First-principles data

crystal, symmetry, case, method, remark, mean atomic volume [A^3/atom], experiment
Mo2SSe3, P3m1, -, LDA, -, 18.8, -
MnFeNi2, Pmmm, +0.8% biaxial strain in the (001) plane, MEAM (force field), not the ground state, 11.7, -
Co4MoHf, F-43m, -, PET-OMat-S (machine-learned potential), -, 12.7, -
CuAu-ordered InCuS2, P-4m2, -1% uniaxial strain along [100], PBE, -, 21.9, unstrained InCuS2 (I-42d): volume 21.22 Å³/atom (diffraction)
Ga2GeSiO7, Cm, -, PBEsol, -, 11.0, -
MoVNb2Ta2N6, P-6, +3% uniaxial strain along [0001], PET-OMAD-S (machine-learned potential), -, 11.0, -
B2SbN, P-4m2, -, r2SCAN, -, 12.0, -
SnCuBi2, C2/m, at 0.5 GPa, PBE, -, 26.5, -
HgMg3S4, P3m1, -, PBEsol, -, 23.3, -
TiZrBa2O6, Pmm2, at 9 GPa, PBE, -, 13.4, -
Y5Si3B, P63/mcm, -, PET-MAD-S 1.6 (machine-learned potential), -, 22.6, -
InSbPAs, Pmm2, -1.5% biaxial strain in the (010) plane, PET-OMAD-S (machine-learned potential), -, 21.7, -
cubic GaN, -, -, PBE, -, 11.8, GaN (P63mc): volume 11.52 Å³/atom (diffraction)
Mg4As2Se, P4/mmm, -, MACE-MPA-0 (machine-learned potential), -, 23.2, -
Rh2O3(II)-type Ga2O3, -, -1.2% biaxial strain in the (001) plane, PBEsol, -, 9.3, "unstrained Ga2O3 (C2/m): volume 10.44 Å³/atom (273 K, diffraction)"
MgCo6P4, P-6m2, -1% uniaxial strain along [0001], LAK, -, 11.4, unstrained MgCo6P4 (P-6m2): volume 11.62 Å³/atom (diffraction)
SnKCsCl6, F-43m, -2.4% uniaxial strain along [001], PBE, -, 32.1, -
Ba2SiMnS6, P-3m1, -, MACE-MPA-0 (machine-learned potential), -, 22.6, -
GaAs, P63/mmc, -, PBE+D3(BJ), -, 19.0, GaAs (F-43m): volume 22.59 Å³/atom (diffraction)
MoSSe, P-6m2, -, r2SCAN+D3(BJ)-ATM, -, 19.4, -
CSi5, P3m1, -, LDA, -, 16.1, -
Ti2InC, P63/mmc, -, WC, -, 14.8, -
CaPt3O6, Cmmm, -, PBEsol, -, 11.8, -
ZrTaCN, P4/mmm, +1.6% uniaxial strain along [001], PBEsol, -, 11.5, -